GFN1-xTB (tight binding) gives ordered Sn₀.₁₂₅Ge₀.₈₇₅ (space group P3m1, #156) (remark: without LO-TO splitting) an ω_max(Γ) of 242 cm^-1. Experimentally, Sn0.125Ge0.875 (alloy, diamond cubic, biaxially strained, Fd-3m) has a highest zone-centre phonon of 291.1 cm⁻¹ (film, 300 K, Raman spectroscopy). GGA-PBE predicts that cubic Ag₂O (remark: without LO-TO splitting) has an ω_max(Γ) of 514 cm^-1. Experimentally, it has a highest zone-centre phonon of 540 cm⁻¹ (powder, 300 K, far-infrared absorption). r2SCAN+rVV10 gives GeS (space group R3m, #160) (remark: without LO-TO splitting) an ω_max(Γ) of 234 cm^-1. LDA gives the cadmium lead selenide CdPbSe₂ (space group P4/mmm, #123) (remark: without LO-TO splitting) an ω_max(Γ) of 129 cm^-1. Stillinger-Weber (force field) predicts that wurtzite CdS (space group P63mc) (+2% biaxial strain in the (0001) plane) (remark: without LO-TO splitting) has an ω_max(Γ) of 373 cm^-1. When CdS (F-43m) is measured, the highest zone-centre phonon is 246 cm⁻¹ (film, 4.1 nm, 100 K, in situ resonant Raman). SevenNet-l3i5 (machine-learned potential) predicts that the potassium sodium chloride KNa₂Cl₃ (space group Immm, #71) (remark: without LO-TO splitting) has an ω_max(Γ) of 190 cm^-1. SevenNet-0 (machine-learned potential) gives TiW intermetallic (space group Pm-3m, #221) (uniaxial ε_[111] = +2.4%, ε_⊥ = 0) (remark: without LO-TO splitting) an ω_max(Γ) of 155 cm^-1. GGA-PBEsol predicts that NaCa intermetallic (space group P4/mmm, #123) (remark: without LO-TO splitting) has an ω_max(Γ) of 156 cm^-1. GGA-PBEsol predicts that Fe₃Zn intermetallic (space group Pm-3m, #221) (remark: without LO-TO splitting) has an ω_max(Γ) of 306 cm^-1. rigid-ion Morse (force field) gives the copper oxide Cu₂O (space group Pn-3m, #224) (remark: without LO-TO splitting) an ω_max(Γ) of 706 cm^-1. Experiment gives it a highest zone-centre phonon of 605 cm⁻¹ (cuprite, single crystal, infrared reflectance with Kramers-Kronig transformation). PW91 predicts that CdSiNSb (space group P3m1, #156) (remark: without LO-TO splitting) has an ω_max(Γ) of 827 cm^-1. r²SCAN gives AlPO4 (space group I-4) (-2% biaxial strain in the (001) plane) (remark: without LO-TO splitting) an ω_max(Γ) of 1108 cm^-1. r²SCAN gives Ti₂AlC MAX phase (P = 12 GPa) (remark: without LO-TO splitting) an ω_max(Γ) of 694 cm^-1. GGA-PBEsol gives 2H-ScCuO2 (space group P63/mmc) (-1.2% biaxial strain in the (10-10) plane) (remark: without LO-TO splitting) an ω_max(Γ) of 766 cm^-1. PET-MAD-S 1.6 (machine-learned potential) gives the cesium yttrium copper sulfide CsY₂CuS₄ (space group Cmcm, #63) (remark: without LO-TO splitting) an ω_max(Γ) of 327 cm^-1. SevenNet-l3i5 (machine-learned potential) gives Sr2NbSnO6 (space group P4/mmm) (remark: without LO-TO splitting) an ω_max(Γ) of 632 cm^-1. WC gives rock-salt CsF (space group Fm-3m) (remark: without LO-TO splitting) an ω_max(Γ) of 112 cm^-1. In experiments on CsF (Fm-3m), the highest zone-centre phonon is 127 cm⁻¹ (film, far-infrared transmission). GGA-PBE predicts that ferroelectric NaNO₂ (+0.8% uniaxial strain parallel to [010]) (remark: without LO-TO splitting) has an ω_max(Γ) of 1289 cm^-1. Experiment gives unstrained NaNO2 (Imm2) a highest zone-centre phonon of 1327 cm⁻¹ (powder, Raman). MACE-MPA-0 (machine-learned potential) predicts that the gallium indium oxide GaInO₃ (space group P6₃/mmc, #194) (same cell size and shape as ScInO₃) (remark: without LO-TO splitting) has an ω_max(Γ) of 526 cm^-1. GFN1-xTB (tight binding) predicts that 4H-Cu (space group P6₃/mmc, #194) (+0.5% uniaxial strain parallel to [11-20]) (remark: without LO-TO splitting) has an ω_max(Γ) of 149 cm^-1. PET-OMat-S (machine-learned potential) predicts that Ni₂MnGa intermetallic (space group Fm-3m, #225) (remark: without LO-TO splitting) has an ω_max(Γ) of 249 cm^-1. PET-OMat-S (machine-learned potential) gives the platinum cobalt germanide PtCo₂Ge₆ (space group Immm, #71) (remark: without LO-TO splitting) an ω_max(Γ) of 235 cm^-1. PET-OMat-S+D3(BJ) (machine-learned potential) gives Mg₂SiO₄ (space group P-3m1, #164) (+3% biaxial strain in (10-10), no Poisson relaxation) (remark: without LO-TO splitting) an ω_max(Γ) of 905 cm^-1. In experiments on unstrained Mg2SiO4 (Fd-3m), the highest zone-centre phonon is 834 cm⁻¹ (Raman). GGA-PBEsol predicts that spinel Ge₃N₄ ((001) biaxial strain, ε = -0.75%) (remark: without LO-TO splitting) has an ω_max(Γ) of 837 cm^-1. In the lab, unstrained Ge3N4 (Fd-3m) shows a highest zone-centre phonon of 854 cm⁻¹ (polycrystal, Raman).